When ZrNb3C4 (I4/mmm, tetragonal) is calculated with DFT (PBEsol), the electronic density of states near the Fermi level (within about 0.2 eV) is 0.336 states/eV per atom, the Hill shear modulus is 207.2 GPa, the Young's modulus (Voigt–Reuss–Hill average) is 505.0 GPa, the elastic tensor component C11 is 660.5 GPa, the elastic tensor component C12 is 116.8 GPa and the elastic tensor component C13 is 118.3 GPa. We ran DFT-LDA on La2Ni3Ge (P-6m2) and found that its electronic density of states near the Fermi level (within about 0.2 eV) is 0.648 states/eV per atom. We ran HSE06 hybrid DFT on Y3RhIn2Al3 (P-62m, hexagonal) (remark: doubtful) and found that its electronic density of states near the Fermi level (within about 0.2 eV) is 0.308 states/eV per atom. When TiSnSe4 (P-3m1, trigonal) is calculated with rVV10, the electronic density of states near the Fermi level (within about 0.2 eV) is 0.211 states/eV per atom, the Hill shear modulus is 18.16 GPa, the Young's modulus (Voigt–Reuss–Hill average) is 46.66 GPa, the elastic tensor component C11 is 101.6 GPa, the elastic tensor component C12 is 27.71 GPa and the elastic tensor component C13 is 17.40 GPa. We ran LDA (VWN) on HfAu4 (I4/m, tetragonal) (-0.5% uniaxial strain along [001]) and found that its electronic density of states near the Fermi level (within about 0.2 eV) is 0.263 states/eV per atom. In experiments on unstrained YCo4Ga (alloy, P6/mmm), the ordered moment is 1.6 μB (for Co, 2 K, powder neutron diffraction). We ran AM05 on YCo4Ga (F-43m) (-3% uniaxial strain along [001], other dimensions held) and found that its electronic density of states near the Fermi level (within about 0.2 eV) is 1.422 states/eV per atom, its spin polarisation near the Fermi level is -61.06 % and its largest single-site spin moment (m_max) is 1.167 Bohr magnetons. We ran MS-B86bl on Mg4YSc3Ir2 (Amm2, orthorhombic) (-2.25% biaxial strain in the (010) plane) and found that its electronic density of states near the Fermi level (within about 0.2 eV) is 0.574 states/eV per atom, its strain energy per atom is 5.885 meV per atom and its average in-plane stress (tensile positive) is -1.846 GPa. When TaZr3C4 (Pm-3m, cubic) (on the lattice of TaTi3C4) is calculated with r2SCAN+SOC, the electronic density of states near the Fermi level (within about 0.2 eV) is 0.188 states/eV per atom. When Hf2WAl3 (R-3m, rhombohedral) (+1.5% uniaxial strain along [0001]) is calculated with HSE06 hybrid DFT, the electronic density of states near the Fermi level (within about 0.2 eV) is 0.453 states/eV per atom, the strain energy per atom is 3.021 meV per atom and the σ_uniaxial (tensile > 0) is 3.654 GPa. We ran WC+SOC on TiNbAl2 (Fm-3m, cubic) (on the lattice of TiNbRu2) (remark: doubtful) and found that its electronic density of states near the Fermi level (within about 0.2 eV) is 0.878 states/eV per atom. We ran rSCAN on TaZrWSi6 (Fmm2, orthorhombic) and found that its electronic density of states near the Fermi level (within about 0.2 eV) is 0.206 states/eV per atom. When L12 Co3Pt is calculated with r2SCAN+rVV10, the electronic density of states near the Fermi level (within about 0.2 eV) is 0.691 states/eV per atom, the mean Fermi velocity ⟨v_F⟩ is 4.144 10⁵ m/s, the spin polarisation near the Fermi level is -73.43 % and the largest single-site spin moment (m_max) is 2.071 Bohr magnetons. When Nb5Mo (Cmmm) is calculated with WC, the electronic density of states near the Fermi level (within about 0.2 eV) is 1.245 states/eV per atom. When W3TaRh2 (Fmm2) is calculated with BEEF-vdW, the electronic density of states near the Fermi level (within about 0.2 eV) is 0.976 states/eV per atom. When WCoCuAl (P4mm, tetragonal) is calculated with HSE12, the electronic density of states near the Fermi level (within about 0.2 eV) is 0.282 states/eV per atom and the mean Fermi velocity ⟨v_F⟩ is 6.657 10⁵ m/s. When TiCoCu (Cmcm, orthorhombic) is calculated with r2SCAN meta-GGA, the electronic density of states near the Fermi level (within about 0.2 eV) is 0.398 states/eV per atom, the Hill shear modulus is 65.81 GPa, the Young's modulus (Voigt–Reuss–Hill average) is 176.1 GPa, the ν_VRH is 0.338, the aggregate compressional wave velocity V_P is 5.934 km/s and the transverse acoustic velocity v_T in polycrystalline form is 2.937 km/s. When TiPt2Se4Te2 (P-3m1, trigonal) (-2% uniaxial strain along [11-20]) is calculated with r2SCAN+rVV10, the electronic density of states near the Fermi level (within about 0.2 eV) is 0.293 states/eV per atom, the spin polarisation near the Fermi level is 61.45 % and the largest single-site spin moment (m_max) is 0.285 Bohr magnetons. We ran DFT-LDA on Ca2AuMg (P4/mmm, tetragonal) (on the lattice of Ca2AuAg) and found that its electronic density of states near the Fermi level (within about 0.2 eV) is 0.730 states/eV per atom and its mean Fermi velocity ⟨v_F⟩ is 4.911 10⁵ m/s. We ran AM05 on Ti2Cd (I4/mmm, tetragonal) and found that its electronic density of states near the Fermi level (within about 0.2 eV) is 0.655 states/eV per atom and its mean Fermi velocity ⟨v_F⟩ is 2.862 10⁵ m/s. We ran HSE06 hybrid DFT on ZrNbV4 (F-43m, cubic) (+1% uniaxial strain along [111]) and found that its electronic density of states near the Fermi level (within about 0.2 eV) is 1.409 states/eV per atom, its strain energy per atom is -0.579 meV per atom and its σ_uniaxial (tensile > 0) is -0.970 GPa. We ran DFT (PBEsol) on Al4NAs3 (Amm2, orthorhombic) (+1% biaxial strain in the (010) plane) (remark: doubtful: the average over energy may be far from the value at the Fermi level itself, and can even change the other way) and found that its electronic density of states near the Fermi level (within about 0.2 eV) is 0.137 states/eV per atom. When ScHf4Ti (Amm2, orthorhombic) (-1.2% biaxial strain in the (100) plane) is calculated with WC, the electronic density of states near the Fermi level (within about 0.2 eV) is 0.766 states/eV per atom. When LuScZnIn (I4/mmm, tetragonal) is calculated with DFT (PBEsol), the electronic density of states near the Fermi level (within about 0.2 eV) is 0.710 states/eV per atom. We ran r2SCAN+SOC on TiIrAg2 (P4/mmm, tetragonal) and found that its electronic density of states near the Fermi level (within about 0.2 eV) is 0.669 states/eV per atom, its largest single-site spin moment (m_max) is 0.644 Bohr magnetons and its magnitude of the largest atomic orbital magnetic moment is 0.041 Bohr magnetons. When Ag3SbTe4 (I-42m, tetragonal) is calculated with r2SCAN+D3(BJ), the electronic density of states near the Fermi level (within about 0.2 eV) is 0.142 states/eV per atom. We ran WC on Ti3Nb3Ir2 (R32, rhombohedral) and found that its electronic density of states near the Fermi level (within about 0.2 eV) is 0.764 states/eV per atom. When NaCa3Zn2 (P4mm) is calculated with LDA (VWN), the electronic density of states near the Fermi level (within about 0.2 eV) is 0.749 states/eV per atom. We ran DFT (PBEsol) on TaMoN (P4/nmm) and found that its electronic density of states near the Fermi level (within about 0.2 eV) is 0.264 states/eV per atom, its Hill shear modulus is 184.2 GPa, its Young's modulus (Voigt–Reuss–Hill average) is 465.6 GPa, its elastic tensor component C11 is 592.6 GPa, its elastic tensor component C12 is 237.4 GPa and its elastic tensor component C13 is 184.7 GPa. We ran AM05 on Ca2CuNi2 (Immm, orthorhombic) and found that its electronic density of states near the Fermi level (within about 0.2 eV) is 0.495 states/eV per atom. We ran r2SCAN meta-GGA on vanadium digermanide (VGe2) (P6222, hexagonal) (on the lattice of TiGe2) and found that its electronic density of states near the Fermi level (within about 0.2 eV) is 0.492 states/eV per atom. When Pt8NiPd (P4/m) (+1.6% biaxial strain in the (001) plane) is calculated with WC, the electronic density of states near the Fermi level (within about 0.2 eV) is 1.721 states/eV per atom, the spin polarisation near the Fermi level is -17.82 % and the largest single-site spin moment (m_max) is 0.724 Bohr magnetons. When V3B4 (Immm, orthorhombic) is calculated with vdW-DF-cx, the electronic density of states near the Fermi level (within about 0.2 eV) is 0.408 states/eV per atom.